{"formula": "AlCu(10-10)", "sg": "R-3m, No. 166", "case": "6.4 Å film", "xc": "PBE", "remark": "doubtful: it includes the strain energy of another functional's geometry", "surface energy σ [J/m²]": 0.97}
{"formula": "Pb2SeTe(110)", "sg": "P4mm, No. 99", "case": "6.3 Å film", "xc": "LDA", "electron affinity (EA) [eV]": 3.79}
{"formula": "TiNb2N3", "sg": "Cmcm, No. 63", "xc": "PBEsol", "D(E) averaged from about 0.4 eV below to about 0.4 eV above E_F [states/eV per atom]": 0.371}
{"formula": "HfSSe", "case": "sheet", "xc": "PBEsol", "lattice parameter along the a axis [Å]": 3.655, "b [Å]": 18.95, "thickness t measured between outermost atomic centres [Å]": 3.260}
{"formula": "D022 tantalum trialuminide(100)", "case": "11.5 Å film", "xc": "EAM (force field)", "surface energy σ [J/m²]": 1.05}
{"formula": "α-Sr2VO4(001)", "sg": "I4/mmm, No. 139", "case": "12.6 Å film", "xc": "PBE", "magnetic moment [μB per atom]": 0.11}
{"formula": "diplatinum silicide", "sg": "I4/mmm, No. 139", "xc": "rev-vdW-DF2", "average volume per atom [Å^3/atom]": 15.7, "observed": "volume 15.49 Å³/atom (diffraction)"}
{"formula": "Ca3NbO4", "sg": "Pm-3m, No. 221", "case": "Lu_Ca, 1 in 12", "xc": "PBE", "D(E) averaged from about 0.4 eV below to about 0.4 eV above E_F [states/eV per atom]": 0.398}
{"formula": "rhombohedral indium(III) oxide(0001)", "case": "12.3 Å film", "xc": "r2SCAN", "⟨d_NN⟩ [Å]": 2.090, "film thickness (nucleus to nucleus) [Å]": 10.07, "smallest interatomic separation [Å]": 1.990}
{"formula": "TaSn3Se8", "sg": "P2/m, No. 10", "case": "nanosheet, 2 layers", "xc": "PBE+D3(BJ)", "⟨d_NN⟩ [Å]": 2.655, "thickness t measured between outermost atomic centres [Å]": 9.514, "mean spacing of neighbouring layers [Å]": 6.063}
{"formula": "ZrSiC2", "sg": "R3m", "xc": "PBEsol", "average volume per atom [Å^3/atom]": 13.1}
{"formula": "RhCuAl4", "sg": "I422, No. 97", "xc": "PBEsol", "average volume per atom [Å^3/atom]": 15.0}